Simulation summary

Sc4Hf9S24 (space group C2/m)
functional: r2SCAN+rVV10
average volume per atom: 22.6 Å^3/atom

intermetallic Pd2AuTl (space group P4/mmm)
functional: DFT-r2SCAN
average volume per atom: 17.3 Å^3/atom

Cs3Sr2Ta3O10 (space group I4/mmm)
functional: r2SCAN+rVV10
average volume per atom: 24.1 Å^3/atom

beryllium molybdenum oxide BeMoO4 (space group Pm-3n)
functional: DFT-r2SCAN
average volume per atom: 23.1 Å^3/atom

lithium molybdenum telluride Li2Mo3Te4 (space group P-1)
functional: r2SCAN+rVV10
average volume per atom: 22.3 Å^3/atom

Zr6In2C3Bi4 (space group C2/m)
functional: DFT-r2SCAN
average volume per atom: 22.0 Å^3/atom

monoclinic CuO
functional: r2SCAN+U
average volume per atom: 10.6 Å^3/atom
observed: volume = 10.11 Å³/atom (diffraction)

ordered Ge0.5Si2.5N4 (space group P-1)
functional: DFT-r2SCAN
average volume per atom: 10.7 Å^3/atom

Sc2HfO5 (space group P-1)
functional: DFT-r2SCAN
average volume per atom: 11.6 Å^3/atom

rubidium beryllium zinc arsenide Rb2BeZnAs2 (space group Pccm)
functional: HSE06+D3
average volume per atom: 22.6 Å^3/atom

KIrTe2 (space group R-3m)
functional: r2SCAN+rVV10
average volume per atom: 27.6 Å^3/atom

indium fluoride InF3 (space group R-3c)
functional: HSE06+D3
average volume per atom: 14.8 Å^3/atom
observed: volume = 15.19 Å³/atom (diffraction)

intermetallic CoNi2 (space group P-3m1)
functional: DFT-r2SCAN
average volume per atom: 10.6 Å^3/atom

intermetallic MnAuHg (space group I4mm)
functional: DFT-r2SCAN
average volume per atom: 18.2 Å^3/atom

inverse Heusler Fe2CoSi (space group F-43m)
functional: DFT-r2SCAN
average volume per atom: 10.8 Å^3/atom

Nb5N8 (space group Cmm2)
functional: DFT-r2SCAN
average volume per atom: 10.6 Å^3/atom